Mn3FeB3C (space group Pm)
functional: HISS
net magnetic moment μ: 1.38 μB/atom

In₃Pu (space group Pm3̄m)
functional: OFR2
net magnetic moment μ: 0.00 μB/atom

CrRbSe₂ (space group R3̄m), up-down-up-down spin configuration
functional: AM05
net magnetic moment μ: 0.00 μB/atom

LiMnAu4Zn2 (space group P4/mmm)
functional: GGA-PBEsol
remark: not the ground state
net magnetic moment μ: 0.49 μB/atom

GdScO3 (space group P63/mmc)
functional: HSE
net magnetic moment μ: 1.40 μB/atom

Ni7Sn (space group P-6m2), -3.6% biaxial strain in the (0001) plane, other dimensions held
functional: GGA-PBEsol
net magnetic moment μ: 0.23 μB/atom

OsMnBaO₆ (space group P312)
functional: HSEsol
net magnetic moment μ: 0.33 μB/atom

AlCrLa₂O₆ (space group P4/mmm)
functional: r2SCAN+SOC
remark: not the ground state
net magnetic moment μ: 0.30 μB/atom

PtMn₃ (space group Pm3̄n), uud spin arrangement
functional: BLYP
net magnetic moment μ: 0.34 μB/atom

SnMnAgTlI₆ (space group R3)
functional: LDA
net magnetic moment μ: 0.50 μB/atom

PtCo₆Rh (space group P6̄m2)
functional: LDA
net magnetic moment μ: 1.38 μB/atom

NiFe₂Mn (space group P4/mmm), under biaxial strain of +1.6% in the (001) plane
functional: PBEsol+SOC
remark: doubtful
net magnetic moment μ: 0.76 μB/atom

In₂AgAu₂Co (space group R3m), keeping the PdAu₂AgIn₂ lattice
functional: HSE
net magnetic moment μ: 0.42 μB/atom

Rh₄Co (space group I4/m), keeping the IrRh₄ lattice
functional: optB88-vdW
net magnetic moment μ: 0.42 μB/atom

MnCo₄AgSe₈ (space group F4̄3m)
functional: HSE
net magnetic moment μ: 0.29 μB/atom

TiYBr₆ (space group Fm3̄m)
functional: GGA-PBEsol
net magnetic moment μ: 0.12 μB/atom

EuCd2P2 (space group P-3m1)
functional: LDA
net magnetic moment μ: 1.40 μB/atom
experiment: saturation moment per atom = 1.38 μB (trigonal CaAl2Si2-type, 1.8 K, magnetometry)

rhodochrosite (MnCO3) (space group R-3c)
functional: LDA+U
net magnetic moment μ: 0.00 μB/atom

NiCuO₂ (space group C2/m), uud spin arrangement
functional: HSE
net magnetic moment μ: 0.08 μB/atom

Ga₂Ni₄GdLa (space group P6̄m2)
functional: PBEsol+SOC
net magnetic moment μ: 0.88 μB/atom

Pb₄Ti₅ (space group I4/mmm), keeping the Ti₅In₄ lattice
functional: GGA-PBEsol
net magnetic moment μ: 0.06 μB/atom

InGdS₂ (space group R3̄m)
functional: r²SCAN
net magnetic moment μ: 1.75 μB/atom

Ni₇Cu₅ (space group P3m1)
functional: BLYP
net magnetic moment μ: 0.25 μB/atom

Pd₂Ni₂Pt₄Zn (space group Imm2)
functional: r²SCAN
net magnetic moment μ: 0.32 μB/atom